Calculations on GaAlO3 (R-3) with PBE+D4 yield a calculated direct band gap of 3.846 eV. In experiments on GaAlO3 (alloy, R-3c), the band gap is 6.45 eV (film, XPS energy-loss onset).
With HSE06@PBE, we obtain for the (1 0 0) face of ferroelectric orthorhombic ZrO2 (5.3 Å thin film) (remark: doubtful: the cells may differ in a second way, such as a distortion that only some of them made, so their differences needn't come from the stated change) a calculated direct band gap of 5.628 eV. As measured, bulk ZrO2 (monoclinic, P21/c) has a smallest direct gap of 5.3 eV (electron energy loss spectroscopy).